We ran r²SCAN on the (101) surface of Sc<sub>3</sub>Ru<sub>2</sub>Al (#123) (thickness t = 9.2 Å) and found that its density of states within about 0.2 eV of the Fermi level is 0.695 states/eV per atom.
We ran BLYP on CrTi2ZrN4 (R3m) and found that its density of states within about 0.2 eV of the Fermi level is 0.334 states/eV per atom, its spin polarisation near the Fermi level is -19.98 % and its largest spin moment on one atom is 2.088 μB.
When the (010) surface of Ti<sub>2</sub>WCu<sub>4</sub>Al (#11) (thickness t = 8.4 Å) is calculated with HSE06, the density of states within about 0.2 eV of the Fermi level is 0.372 states/eV per atom.
We ran PBEsol on Ta<sub>2</sub>WMoC<sub>4</sub> (#156) and found that its density of states within about 0.2 eV of the Fermi level is 0.402 states/eV per atom, its shear modulus (Hill average) is 207.8 GPa, its Young's modulus (Hill average) is 519.6 GPa, its elastic constant C11 is 606.7 GPa, its elastic constant C12 is 211.0 GPa and its elastic constant C13 is 161.5 GPa.
We ran HSE03 on RuNiCu<sub>2</sub> (#160) (remark: doubtful: the cells may be in different spin or electronic states, so their differences needn't come from the stated change) and found that its density of states within about 0.2 eV of the Fermi level is 0.589 states/eV per atom.
We ran LDA on the (100) surface of TaRuCo2 (I4/mmm) (5.5 Å film) and found that its density of states within about 0.2 eV of the Fermi level is 1.486 states/eV per atom.
We ran BEEF-vdW on a slab cut parallel to the (100) plane of ScNiSn (thickness t ≈ 10 Å) and found that its density of states within about 0.2 eV of the Fermi level is 0.625 states/eV per atom.
We ran HISS on Ti6CSb2 (Fm-3m) and found that its density of states within about 0.2 eV of the Fermi level is 0.687 states/eV per atom.
We ran PBEsol on the (001) surface of Mg<sub>4</sub>In<sub>3</sub>Ga<sub>2</sub> (#12) (thickness t = 8.9 Å) (remark: doubtful) and found that its density of states within about 0.2 eV of the Fermi level is 0.520 states/eV per atom.
When a slab cut parallel to the (110) plane of Fe<sub>4</sub>Ge (approximately 9 Å thick, with Co on the outermost Fe sites) is calculated with HSEsol, the density of states within about 0.2 eV of the Fermi level is 0.342 states/eV per atom, the spin polarisation near the Fermi level is -11.67 % and the largest spin moment on one atom is 3.115 μB.
When the (110) surface of FeCoPt (#107) (thickness t = 7.6 Å) is calculated with HSE06, the density of states within about 0.2 eV of the Fermi level is 0.325 states/eV per atom, the spin polarisation near the Fermi level is -41.14 % and the largest spin moment on one atom is 3.481 μB.
When the (001) surface of TaNi<sub>4</sub>P<sub>2</sub> (#136) (thickness t = 7.0 Å) is calculated with r²SCAN, the density of states within about 0.2 eV of the Fermi level is 0.716 states/eV per atom.
When the (110) surface of Ti<sub>3</sub>NbFe<sub>2</sub> (#123) (thickness t = 6.2 Å) is calculated with PBEsol, the density of states within about 0.2 eV of the Fermi level is 0.806 states/eV per atom.
When the (10-10) surface of WRh5 (P-62m) (16.3 Å film) is calculated with PBEsol, the density of states within about 0.2 eV of the Fermi level is 1.243 states/eV per atom.
When a (0001) film of Co (about 10 Å thick, with Ir for the outermost Co) is calculated with WC, the density of states within about 0.2 eV of the Fermi level is 1.123 states/eV per atom, the spin polarisation near the Fermi level is -11.73 % and the largest spin moment on one atom is 1.688 μB.
We ran r²SCAN on the (010) surface of AgCuSnTe<sub>3</sub> (#11) (thickness t = 8.6 Å) (remark: doubtful) and found that its density of states within about 0.2 eV of the Fermi level is 0.389 states/eV per atom.
We ran PBEsol on Sc<sub>3</sub>Sb<sub>2</sub>S (#164) and found that its density of states within about 0.2 eV of the Fermi level is 0.349 states/eV per atom.
We ran WC on the (11-20) surface of NiCu5 (P-3m1) (5.0 Å film) and found that its density of states within about 0.2 eV of the Fermi level is 0.600 states/eV per atom, its spin polarisation near the Fermi level is -34.83 % and its largest spin moment on one atom is 0.494 μB.
Experimentally, BaMn2Ge2 (I4/mmm) has an ordered moment of 3.66 μB (for Mn, 2 K, neutron powder diffraction). When BaMn<sub>2</sub>Ge<sub>2</sub> (#139) is calculated with r²SCAN, the density of states within about 0.2 eV of the Fermi level is 0.620 states/eV per atom, the spin polarisation near the Fermi level is -2.18 % and the largest spin moment on one atom is 3.273 μB.
We ran PBEsol on a 2D sheet of Sn<sub>3</sub>Se<sub>4</sub> (#166) (number of layers: 1) (remark: doubtful) and found that its density of states within about 0.2 eV of the Fermi level is 0.476 states/eV per atom.
We ran HSE06 on the (110) surface of Zr3GeO (Cmcm) (13.4 Å film) and found that its density of states within about 0.2 eV of the Fermi level is 0.465 states/eV per atom.
When the (110) surface of PdNi<sub>4</sub> (#139) (thickness t = 9.0 Å) is calculated with HISS (remark: doubtful: the cells may be in different spin or electronic states, so their differences needn't come from the stated change), the density of states within about 0.2 eV of the Fermi level is 0.163 states/eV per atom, the spin polarisation near the Fermi level is 5.48 % and the largest spin moment on one atom is 1.028 μB.
We ran HSE06 on the (100) surface of YZrGe (I4/mmm) (8.2 Å film) and found that its density of states within about 0.2 eV of the Fermi level is 0.895 states/eV per atom.
When Pd<sub>6</sub>InBi<sub>2</sub> (#189) is calculated with PBEsol, the density of states within about 0.2 eV of the Fermi level is 0.191 states/eV per atom, the shear modulus (Hill average) is 35.62 GPa, the Young's modulus (Hill average) is 98.43 GPa, the elastic constant C11 is 206.5 GPa, the elastic constant C12 is 129.3 GPa and the elastic constant C13 is 112.7 GPa.